First-principles data

DFT (PBEsol) run on Mn5ZnO8 in F-43m finished: computed band gap Eg = 0.00 eV
GLLB-SC run on InAlPAs in R3m, +2% biaxial strain in the (0001) plane, other dimensions held finished: computed band gap Eg = 1.56 eV
DFT (PBE) run on ScAlN2 in P-4m2, on the lattice of GaAlN2 finished: computed band gap Eg = 1.97 eV
HSE06@PBE run on SnPbO2 in Cm finished: computed band gap Eg = 2.29 eV
GW (G₀W₀@PBE) run on GaAlAs2 in P3m1, biaxially strained by -0.8% in the (0001) plane finished: computed band gap Eg = 1.60 eV
BLYP run on Sc4InN5 in R-3m, biaxially strained by -0.8% in the (0001) plane finished: computed band gap Eg = 0.55 eV
DFT (PBEsol) run on Sr2HfZrO6 in P4/mmm finished: computed band gap Eg = 3.42 eV
LAK run on TaAl in C2/m finished: computed band gap Eg = 0.00 eV; vs experiment: TaAl (phase not stated): band gap = 0 eV (metallic, no gap)
HSE06@PBE run on Sn4S7Se in Pm finished: computed band gap Eg = 1.63 eV
DFT (PBE) run on cubic double perovskite strontium chromium rhenium oxide, biaxially strained by +2.4% in the (110) plane (remark: doubtful) finished: computed band gap Eg = 0.00 eV; vs experiment: Sr2CrReO6 (Fm-3m): band gap = 0.21 eV (film, optical absorption and electrical transport)
r2SCANh run on Rb2SrSnBr6 in P21/c finished: computed band gap Eg = 2.48 eV
HSE06 hybrid DFT run on La2YLuO6 in Pm, biaxially strained by +0.8% in the (100) plane finished: computed band gap Eg = 5.42 eV